1. AlKRbF5 [Pmmm], [010]–[100] shear strain: +4.5%: DD-RSH-CAM+SOC computed electronic band gap 13.48 eV
2. MgThBr6 [C2/m]: HSE06+D3(BJ) computed electronic band gap 4.56 eV
3. PbMgSe2 [P-3m1]: N12-SX computed electronic band gap 1.11 eV
4. Ag2Au2SnPbO4 [C2], +1% biaxial strain in the (001) plane: hybrid DFT (HSE06) computed electronic band gap 1.60 eV
5. Li2Ta2SeS3 [P3m1], +1.5% uniaxial strain along [1-100], other dimensions held: DFT (r2SCAN) computed electronic band gap 0.83 eV
6. Zn3Be2Se4Te [Imm2]: DFT (r2SCAN) computed electronic band gap 1.96 eV
7. GaAl3InCuO8 [R3m], under biaxial strain of -0.5% in the (0001) plane: TASK computed electronic band gap 0.58 eV
8. Pb5SnO8 [P-1]: RS-DDH computed electronic band gap 3.80 eV
9. rutile tin dioxide, under biaxial strain of +1.2% in the (110) plane: DFT (PBEsol) computed electronic band gap 0.61 eV; vs expt.: unstrained SnO2 (P42/mnm): band gap 3.5 eV (approximate)
10. IrSb2 [Fm-3m]: WC computed electronic band gap 0.00 eV; vs expt.: IrSb2 (P21/c): band gap 0.98 eV (polycrystal, from high-temperature transport measurements)
11. Ba4PBiO [I4mm], [100]–[001] shear strain: +1.5%: hybrid DFT (HSE06) computed electronic band gap 1.12 eV
12. Sn2ZnY [P4/nmm]: optB88-vdW+U computed electronic band gap 0.00 eV